At the r2SCAN+rVV10 level, NaGaO₂ (sodium gallate) (R3̄m, no. 166) shows a formation energy from the elements of -2.10 eV/atom.
At the DFT (LDA) level, C₃GaV₄ (P6₃/mmc, no. 194) shows a formation energy from the elements of -0.62 eV/atom.
At the r2SCAN+rVV10 level, Br₅Cs₂Mn (P4/mmm, no. 123) shows a formation energy from the elements of -1.55 eV/atom.
In the lab, PtY (Pnma) shows a formation enthalpy of -1.078 eV/atom (powder, direct synthesis calorimetry at 1473 K). According to r2SCAN+rVV10, FeB-type PtY (Pnma, no. 62) has a formation energy from the elements of -1.32 eV/atom.
According to r2SCAN+rVV10, Cu₂SnTe₄Tl₂ (Fmm2, no. 42) has a formation energy from the elements of -0.22 eV/atom.
According to DFT (r2SCAN), Te₆Tl₂Zr₃ (C2/m, no. 12) has a formation energy from the elements of -0.89 eV/atom.
At the DFT (r2SCAN) level, Al₃Co₄Ti (I4/mmm, no. 139) shows a formation energy from the elements of -0.56 eV/atom.
According to r2SCAN+rVV10, GdInIr (P6̄2m, no. 189) has a formation energy from the elements of -0.76 eV/atom.
According to DFT (r2SCAN), Hf₄N₂Tl (Cmcm, no. 63) has a formation energy from the elements of -1.05 eV/atom.
According to DFT (r2SCAN), La₁₁O₄₈SbY₁₂ (Cm, no. 8) has a formation energy from the elements of -3.06 eV/atom.
At the DFT (r2SCAN) level, chi-phase Re₂₄Ti₅ shows a formation energy from the elements of -0.26 eV/atom.
At the DFT (r2SCAN) level, BaCu₃Ni₂ (Cmcm, no. 63) shows a formation energy from the elements of 0.01 eV/atom.
At the r2SCAN+rVV10 level, Ag2CdGeS4 (Pna21) shows a formation energy from the elements of -0.43 eV/atom.
At the DFT (r2SCAN) level, BeGeN2 (C222) shows a formation energy from the elements of -0.76 eV/atom.
According to hybrid DFT (HSE06), Ga₃O₇SmSr (Cmm2, no. 35) has a formation energy from the elements of -2.53 eV/atom.
According to HSEsol, As₃₂Be₁₆Ge₈MoSn₇ (P4̄, no. 81) has a formation energy from the elements of -0.21 eV/atom.
As measured, In2S3 (I41/amd) has a formation enthalpy of -85 kcal/mol (298 K). At the DFT (r2SCAN) level, corundum-type indium sulphide shows a formation energy from the elements of -0.75 eV/atom.
According to r2SCAN+rVV10, AsCuGeTe (Pmn2₁, no. 31) has a formation energy from the elements of -0.07 eV/atom.
At the DFT (r2SCAN) level, O₁₁Ru₄Sr₄ (Pm, no. 6) shows a formation energy from the elements of -1.95 eV/atom.
According to DFT (r2SCAN), GaMn₇N₂ (Fm3̄m, no. 225) has a formation energy from the elements of -0.35 eV/atom.
At the DFT (r2SCAN) level, Cu₅SbY₁₂ (Immm, no. 71) shows a formation energy from the elements of -0.27 eV/atom.
At the r2SCAN+U level, CoLi₄O₆Sb (C2, no. 5) shows a formation energy from the elements of -1.97 eV/atom.
According to r2SCAN+rVV10, Ga4GeSb2Se (I-42m) has a formation energy from the elements of -0.25 eV/atom.
At the r2SCAN+rVV10 level, As₅Ba₈Cl (I4̄, no. 82) shows a formation energy from the elements of -1.58 eV/atom.